Calculated properties

compound; symmetry; system; functional; remark; formation energy [eV/atom]; expt.
L12 LaPb3; Pm-3m; -; rSCAN; -; -0.5; formation enthalpy = -206 kJ/mol (AuCu3 type, 298 K, calorimetry)
chalcopyrite ZnSnP2; I-42d; -; PET-OMAD-S (machine-learned potential); -; -0.2; formation enthalpy = -86.6 kJ/mol
monoclinic Cd5O6Zn; C2/m; -; MACE-MPA-0 (machine-learned potential); -; -1.2; -
tetragonal ordered Hf0.5Zr0.25Ti0.25O2; I-4; -; DFT-PBEsol; -; -3.5; -
trigonal BaO9Sr2Ti3; P-3m1; -; DFT-PBEsol; -; -3.3; -
orthorhombic TaW6; Fmmm; -; DFT-r2SCAN; -; 0.0; -
monoclinic CIY; C2/m; -; PET-OMat-S (machine-learned potential); doubtful: it includes the strain energy of another functional's geometry; -1.0; -
kyanite (Al2O5Si); -; -; DFT-PBEsol; -; -3.1; formation enthalpy = -2594 kJ/mol (298 K, NIST-JANAF thermochemical tables)
monoclinic Al2NiZn; P2_1/m; -; MACE-MPA-0 (machine-learned potential); -; -0.2; -
rhombohedral ordered In0.4Ga0.6P0.2As0.8; R3m; -; r²SCAN+D3(BJ); doubtful: it includes the strain energy of another functional's geometry; -0.4; -
cubic S2Si; Pa-3; -; PET-OMat-S+D3(BJ) (machine-learned potential); -; -0.4; S2Si (Ibam): formation enthalpy = -250.6 kJ/mol, or -0.8658 eV/atom (298 K)
orthorhombic ordered Hf0.5Ti0.5O2; Pmn2_1; -; DFT-PBE; -; -3.2; HfTiO4 (orthorhombic alpha-PbO2 type, disordered, Pbcn): formation enthalpy = -2034 kJ/mol (powder, 298 K, oxide-melt solution calorimetry with tabulated oxide enthalpies)
ClK; -; -; DFT-PBEsol; -; -2.0; formation enthalpy = -436.5 kJ/mol (298 K)
monoclinic As4Ca2GaLiSr2; Cm; -; DFT-PBE; -; -1.0; -
Ti3Ni3Cd2Si; Amm2; -; DFT-PBEsol; -; -0.4; -
1T-NiTe2; P-3m1; -; SevenNet-l3i5 (machine-learned potential); -; -0.2; formation enthalpy = -21 kcal/mol (298 K)
orthorhombic Ca2CdGe; Fmmm; -; DFT-r2SCAN; doubtful: it includes the strain energy of another functional's geometry; -0.5; -
tetragonal CsErS4; P4/nbm; -; MACE-MPA-0 (machine-learned potential); not the ground state; -1.2; -
tetragonal scheelite BiO4V; I4_1/a; -; DFT (LDA); doubtful: it includes the strain energy of another functional's geometry; -2.1; -
tetragonal HfNbO8Ti2; P422; -; MACE-MPA-0 (machine-learned potential); -; -3.1; -
monoclinic AlGaN5Y3; Cm; -; PET-MAD-S 1.6 (machine-learned potential); -; -1.4; -
tetragonal CMoTi; I-4m2; -; MACE-MPA-0 (machine-learned potential); -; -0.4; -
tetragonal ordered Hf0.5Ti0.5C; P4/mmm; -; rev-vdW-DF2; doubtful: it includes the strain energy of another functional's geometry; -0.9; -
MgCdIn3AlO8; R3m; -; MACE-MPA-0 (machine-learned potential); -; -2.0; -
tetragonal AgTi; P4/nmm; -; DFT-PBE; doubtful: it includes the strain energy of another functional's geometry; 0.0; formation enthalpy = -3.199 kJ/mol (powder, direct synthesis calorimetry)
orthorhombic PdSe5Ta2; Cmcm; nanosheet, 1 layer; r²SCAN+D3(BJ); -; -0.7; -
Nb3CN2; P-6m2; -; DFT-PBE; -; -0.9; -
orthorhombic NbO4W; Cmmm; -; DFT-PBE; -; -2.2; -
rhombohedral GaInO4Zn; R3m; -; DFT-PBE; -; -1.6; -
tetragonal Br4Cl4Li6V; I4/mmm; -; PET-OMat-S (machine-learned potential); -; -1.7; -
monoclinic ordered Ta3.5Nb0.5CN; Pm; -; DFT (LDA); doubtful: it includes the strain energy of another functional's geometry; -1.0; -
rhombohedral GeMgO6Ti2; R3; -; DFT-PBE; -; -2.6; -